Calculated properties

monoclinic Ge2OF2 (C2/m) by r²SCAN+rVV10 => average electron effective mass 1.31 mₑ
rhombohedral Au-Ag compound Au5Ag2 (R-3m) by EAM (force field) (remark: without LO-TO splitting) => top zone-centre optical mode 149 cm⁻¹
tetragonal ZrSiO (P4/nmm) by revPBE => electronic DOS in a window of about ±0.2 eV centered on the Fermi energy 0.202 states/eV per atom
rhombohedral scandium bismuth aluminum oxide (Sc2BiAlO6) (R3), +2.25% shear strain between [11-20] and [0001] by r²SCANh => calculated smallest direct gap 3.643 eV
trigonal Ti-W-Al-Co compound TiW2AlCo8 (P3m1) by EAM (force field) => C44 46.20 GPa
trigonal Mg2Cd4S3Se3 (P3m1), at 2 GPa by GGA-PBEsol => volume 25 A^3/atom
triclinic Mg-Mn-Cd-Tl compound Mg4MnCdTl (P-1) by GGA-PBE => volume 22 A^3/atom
orthorhombic Hf2SnGeO8 (Cmmm), -0.75% biaxial strain in the (010) plane by r2SCAN meta-GGA => longest Hf–neighbour distance in the first coordination sphere 2.087 angstrom
orthorhombic BiVN2F2 (Cmmm), +4.5% shear strain between [001] and [100] by revTPSS => electronic DOS in a window of about ±0.2 eV centered on the Fermi energy 0.258 states/eV per atom, spin polarization near the Fermi level -5.10 %, maximum site-projected spin moment 1.175 μ_B
hexagonal tantalum vanadium carbide (TaVC2) (P-6m2), at 3 GPa by DFT-LDA => DOS(EF) 0.408 states/eV per atom, mean carrier speed at the Fermi energy 4.510 10⁵ m/s
tetragonal potassium zinc hydride (K3ZnH5) (I4/mcm), +0.75% biaxial strain in the (100) plane by GGA-PBEsol => volume 17 A^3/atom; vs observed: unstrained K3ZnH5 (I4/mcm): volume 17.83 Å³/atom (diffraction)
ilmenite-type lithium metaarsenate (R-3) by r2SCAN meta-GGA => volume 10 A^3/atom; vs observed: volume 9.48 Å³/atom (diffraction)
niningerite (magnesium sulphide) by B3LYP => calculated VBM–CBM gap 4.2 eV
rhombohedral lithium metavanadate (R-3) by GGA-PBEsol => directional harmonic mean hole mass ⟨1/mh*⟩⁻¹ 1.845 mₑ
Fe7Mo (Im-3m) by GGA-PBEsol (remark: doubtful) => electronic DOS in a window of about ±0.2 eV centered on the Fermi energy 0.668 states/eV per atom, spin polarization near the Fermi level 10.81 %, maximum site-projected spin moment 2.365 μ_B
orthorhombic lutetium europium molybdenum boride (LuEu4Mo2B7) (Cmmm) by PBE+U => volume 18 A^3/atom
tetragonal cadmium zinc sulfide (Cd2ZnS3) (I-4m2), +1% uniaxial strain along [100] by GGA-PBEsol => directional harmonic mean hole mass ⟨1/mh*⟩⁻¹ 0.312 mₑ, strain energy 0.366 meV per atom, uniaxial stress σ (positive in tension) 0.600 GPa
Pb2SnTiO6 (Pmm2), +4.5% shear strain between [100] and [001] by HSE06 hybrid DFT => calculated VBM–CBM gap 3.1 eV
tetragonal zinc(II) oxide (P4_2/mnm), +1% uniaxial strain along [001] by HSE06@PBE => calculated VBM–CBM gap 2.5 eV; vs observed: unstrained ZnO (phase not stated): band gap 3.37 eV (intrinsic ZnO)
ScAlO3 (R3c) by RPBE => C13 81.58 GPa, C33 242.4 GPa, C44 95.50 GPa, Hill-averaged Poisson ratio 0.257, longitudinal sound velocity vl (polycrystalline) 8.768 km/s, polycrystalline shear wave velocity 5.018 km/s; vs observed: ScAlO3 (perovskite, Pnma): longitudinal speed of sound 10.08 km/s (isotropic aggregate value), transverse speed of sound 5.72 km/s (isotropic aggregate)
hafnium(IV) selenide, isolated sheet by GGA-PBE => ionization energy 5.6 eV
cubic Ta-Mo-W compound TaMoW2 (F-43m) by GGA-PBEsol => lowest Γ-point phonon frequency excluding acoustic modes (imaginary reported as negative) 172.2 cm⁻¹
monoclinic LiCaHGeO4 (P2_1), on the lattice of LiCaHSiO4 by GGA-PBEsol => mean nearest-neighbor separation 1.614 angstrom, average distance from the Ge site to its 4 nearest neighbors 1.756 angstrom
trigonal bismuth trioxide (P-3m1) by r2SCAN meta-GGA => volume 15 A^3/atom; vs observed: Bi2O3 (P-421c): volume 16.88 Å³/atom (diffraction)